Simulation summary

HSEsol run on IrBi3 [Im-3, cubic] finished: calculated VBM–CBM gap = 0.0 eV
GW (G0W0@PBE) run on CdI2-type magnesium diiodide, (0001)-plane biaxial strain: -1.6% finished: calculated VBM–CBM gap = 5.2 eV
DFT (PBEsol) run on CsGeI3 [R3m], -0.5% biaxial strain in the (11-20) plane finished: atomic volume = 41 A^3/atom [experiment: unstrained CsGeI3 (R3m): volume 42.79 Å³/atom (293 K, diffraction)]
SevenNet-l3i5 (machine-learned potential) run on SrAl2SnO6 [R32] finished: lowest optical phonon frequency at Γ (imaginary shown as negative) = -215.0 1/cm
MACE-MPA-0 (machine-learned potential) run on GaAl3Te4 [I-42m, tetragonal] finished: atomic volume = 28 A^3/atom
PET-OMat-S (machine-learned potential) run on Hf3Ta3BC5 [Cm, monoclinic], (001)-plane biaxial strain: +1.6% finished: strain energy per atom = 10.21 meV per atom, ⟨σ∥⟩ (tension positive) = 8.392 GPa
PET-MAD-S 1.6 (machine-learned potential) run on BaSrF4 [P4/mmm, tetragonal] finished: VRH shear modulus G = 32.23 GPa, E_VRH = 83.10 GPa, C11 = 106.3 GPa, C12 = 42.07 GPa, C13 = 45.28 GPa, C33 = 114.1 GPa
DFT (LDA) run on InGaO3 [R32, rhombohedral] finished: formation energy = -2.0 eV/atom
DFT (LDA) run on HfZrO4 (hafnium zirconate) [Pmmn, orthorhombic] (remark: doubtful: it includes the strain energy of another functional's geometry) finished: formation energy = -3.8 eV/atom
DFT (PBE) run on L12 SnNi3 [Pm-3m, cubic] finished: bulk modulus B = 164 GPa
GW (G0W0@PBE) run on wurtzite gallium(III) nitride [P6_3mc, hexagonal] finished: calculated smallest direct gap = 2.621 eV [experiment: band gap 3.42 eV (direct)]
DFT (PBEsol) run on InGaPSb [R3m], -1% biaxial strain in the (0001) plane finished: strain energy per atom = 2.028 meV per atom, ⟨σ∥⟩ (tension positive) = -1.158 GPa
HSE06@PBE run on SnC2O6 [C2] finished: calculated VBM–CBM gap = 4.6 eV
DFT (LDA) run on Al [Fm-3m] finished: density of states within about 0.2 eV of the Fermi energy = 0.399 states/eV per atom, average electron speed at the Fermi level = 14.20 10⁵ m/s, VRH shear modulus G = 30.63 GPa, E_VRH = 81.97 GPa, VRH Poisson's ratio = 0.338, longitudinal acoustic velocity (polycrystalline average) = 6.663 km/s [experiment: shear modulus 25.5 GPa (293 K, 99.99% purity), Young's modulus 70 GPa (thin rod), Poisson's ratio 0.34 (face-centered cubic), longitudinal speed of sound 6300 m/s, or 6.3 km/s (typical value)]
DFT (PBEsol) run on InScO3 [R32, rhombohedral] finished: atomic volume = 12 A^3/atom
PET-OMat-S (machine-learned potential) run on Ge2Ga2Te5 [P-3m1, trigonal] (remark: doubtful: it includes the strain energy of another functional's geometry) finished: formation energy = -0.1 eV/atom